First-principles data

[PBE] alpha-cristobalite SiO2 (space group P41212), (001) surface, 10.7 Å film: electron affinity = 4.40 eV; vs experimental value: SiO2 (amorphous): electron affinity 0.9 eV (300 K, approximate)
[HSE06] Sb4Se3S3, sheet (remark: doubtful): electron affinity = 4.20 eV
[PBE+D4] trigonal BaCd₂Sb₂ (space group P3̄m1), (112̄0) slab, thickness t = 7.3 Å: electron affinity = 3.29 eV
[SCAN] ordered Sn₁.₅Ge₀.₅NBr, ultrathin sheet (remark: doubtful): electron affinity = 4.74 eV
[r²SCAN] trigonal Al₂InGa₃Sb₆ (space group P31m), (101̄0) slab, thickness t = 6.6 Å: electron affinity = 4.43 eV
[PBEsol] In₂NP, (100)-cut slab, thickness t ≈ 8 Å (ordered-cell indices), As substitution at the outermost P sites: electron affinity = 4.32 eV
[rSCAN] rhombohedral CsNbF₆ (space group R3̄), (112̄0) slab, thickness t = 8.0 Å: electron affinity = 3.99 eV
[HSE06@PBE] wurtzite GaN, (101̄0) slab, thickness t = 5.5 Å: electron affinity = 3.50 eV; vs experimental value: electron affinity 4.06 eV ((10-10) face, scanning tunnelling spectroscopy in vacuum)